{"compound": "BaSnTi₂O₆", "space_group": "Pmm2, orthorhombic", "method": "MACE-MPA-0 (machine-learned potential)", "remark": "without LO-TO splitting", "highest phonon wavenumber at q = 0 (without LO–TO splitting) [cm^-1]": 809}
{"compound": "GeSi₃", "space_group": "P2₁/m, monoclinic", "method": "GFN1-xTB (tight binding)", "remark": "without LO-TO splitting", "highest phonon wavenumber at q = 0 (without LO–TO splitting) [cm^-1]": 445, "experimental value": "Si0.75Ge0.25 (diamond-type random alloy, Fd-3m): highest zone-centre phonon 502 cm⁻¹ (film, 300 K, Raman scattering)"}